Simulation summary

| formula | space group | case | theory | result | lab value |
|---|---|---|---|---|---|
| monoclinic C6H4BrNO | P2_1/c | pressurized to 6 GPa | HSE06+D3 | lattice constant a 14.49 Å; lattice constant b 5.829 Å; lattice constant c 5.914 Å; density 2.500 g/cm³; mean distance to the nearest neighbour 1.207 Å; shortest distance from N to its first shell of neighbours 1.301 Å | C6H4BrNO (P21/c): a = 15.06 Å (290 K, X-ray diffraction, on the paper's own axes) |
| trigonal Y3Zn2Ga | P-3m1 | under biaxial strain of +0.8% in the (0001) plane | r2SCAN meta-GGA | lattice constant a 5.082 Å; lattice constant c 6.164 Å; density 5.626 g/cm³; mean distance to the nearest neighbour 3.029 Å; shortest distance from Y to its first shell of neighbours 3.002 Å; longest distance from Y to its first shell of neighbours 3.588 Å | - |
| orthorhombic ordered In1.5Al0.5NAs | Pmm2 | - | r2SCAN meta-GGA | lattice constant a 3.709 Å; lattice constant b 7.816 Å; lattice constant c 5.443 Å; density 5.781 g/cm³; mean distance to the nearest neighbour 2.218 Å | - |
| monoclinic LaCN2Cl | P2_1/m | under biaxial strain of -1.2% in the (001) plane | GGA-PBEsol | lattice constant a 5.244 Å; lattice constant b 3.937 Å; lattice constant c 7.543 Å; density 4.652 g/cm³; mean distance to the nearest neighbour 1.837 Å; shortest distance from Cl to its first shell of neighbours 3.006 Å | LaCN2Cl (P21/m): a = 5.33, b = 4.03, c = 7.545 Å (single crystal, 293 K, single-crystal X-ray diffraction, on the paper's own axes) |